Crystal	Symmetry	System	observed	Method	Remark	Static εr
rock-salt ClLi	-	-	static permittivity = 11.95 (tabulated)	PBEsol	-	11
Hf3ZrO8	P-42m	-2% uniaxial strain along [001]	-	PBEsol	-	55
ScSi2TaO8	I-4m2	+1.5% biaxial strain in the (110) plane, other dimensions held	-	PBEsol	-	15
AlAs2Ga	P3m1	using the AlGaP2 cell parameters	-	PBEsol	doubtful	12
Al2PAs	Ima2	-	-	r²SCAN	-	10
GaInO6Sc2	P-3m1	-	-	PBE	-	30
LiH	Fm-3m	-1% uniaxial strain along [111]	unstrained LiH (Fm-3m): static permittivity = 12.9 (298 K, lithium-7 isotope)	PBE	-	15
O2Si	I4_1/amd	-	O2Si (amorphous): static permittivity = 3.9 (298 K)	PBE	-	10
anatase-type O2Zr	-	ε_biax = +2% in the (001) plane	unstrained O2Zr (phase not stated): static permittivity = 25	PBEsol	-	18
Al5LiS8	F-43m	-	-	PBE	-	11
Mg3Zn2CdS3Se3	P31m	-	-	r²SCAN+D4	-	8
strontiofluorite (F2Sr)	-	ε_biax = +2% in the (110) plane	unstrained F2Sr (fluorite, Fm-3m): static permittivity = 6.3 (200 K)	PBEsol	-	8